Calculated properties

crystal & symmetry & case & functional & volume [Å³/atom] & measured \\
\hline
rock-salt NaBr & Fm-3m & - & rSCAN & 26.3 & volume = 26.64 Å³/atom (diffraction) \\
rock-salt PbS & - & - & GGA-PBEsol & 25.6 & volume = 26.15 Å³/atom (diffraction) \\
scheelite-type ZrGeO4 & - & - & PET-OMAD-S (machine-learned potential) & 10.4 & volume = 10.41 Å³/atom (diffraction) \\
D022 VAl3 & I4/mmm & -0.8% uniaxial strain along [110] & r²SCAN & 14.3 & - \\